DFT results

- AgHgVO4 (#14): r²SCAN volume 14.5 Å³/atom [measured: AgHgVO4 (C2): volume 14.04 Å³/atom (293 K, diffraction)]